Computed values

In2SnTe [Cmcm, #63] was studied in r²SCAN+rVV10, where its energy of formation equals -0.07 eV/atom. Within r²SCAN+rVV10, the (001) surface plane of NaSrSnNbO6 [P2_1, #4] is found to have a semilocal ionisation energy of 5.99 eV and a semilocal electron affinity of 2.00 eV. Within r2SCAN, TaGa [Pnma, #62] is found to have a net moment of 0.00 μB/atom. The (111) surface plane of Cu2Te3 [C2/m, #12] was studied in optB86b-vdW, where its surface energy equals 0.44 J/m2. Within r²SCAN+rVV10, Cd2SnGeP4 [I-4, #82] is found to have a density of 4.73 g/cm³, an energy above competing phases of 4 meV/atom and a cohesive energy of 3.20 eV/atom. Cu2CdSiSe3S [Cm, #8] was studied in the study of doping limits (r²SCAN, against HSE06's band edges), where its n-type doping limit below the conduction-band bottom equals 0.76 eV, its p-type doping limit above the valence-band top equals 0.13 eV and its lower doping limit equals 0.13 eV. A neutral Se vacancy in TbAgSe2 [I41md] (Se-rich) was studied in HSE06, where its defect formation energy equals 2.51 eV. Within G0W0 from r²SCAN (with r²SCAN's spin-orbit coupling added), Pb5Zr2Ti3O15 [Pmm2, #25] is found to have a theoretical least direct gap by G0W0 with spin-orbit coupling of 3.81 eV and a theoretical excess of the least direct gap over the band gap by G0W0 with spin-orbit coupling of 0.06 eV. Within r2SCAN, PrAgZnAs2 [P3m1] (remark: 4f moments left out) is found to have a net moment of 0.00 μB/atom. C14 ScFe2 [P63/mmc] was studied in r2SCAN, where its volume equals 14.6 Å³/atom. Measurements on ScFe2 (Fd-3m) find a volume of 14.53 Å³/atom (diffraction). Within the study of a defect (r²SCAN, against HSE06's band edges, with one trapped carrier's self-interaction removed), Al on Ge's site in Mg2GeO4 [Fd-3m] is found to have a defect's formation energy in mid-gap, under the growth that favours it of 0.73 eV. Cu2ZnSiO4 [Pmn2_1, #31] (ISPIN = 1) was studied in r2SCAN, where its volume equals 11.0 Å³/atom. Cd2ZnTe2Se [Cc, #9] was studied in r²SCAN+rVV10, where its net moment equals 0.00 μB/atom. Within r²SCAN+rVV10, Pb4TeBr6 [Imm2, #44] (ISPIN = 1) is found to have an energy of formation of -0.92 eV/atom. In2HfF6 [P-3m1, #164] was studied in r2SCAN, where its volume equals 21.1 Å³/atom. MnHf14ZrO32 [P1, #1] was studied in r2SCAN, where its energy of formation equals -3.66 eV/atom.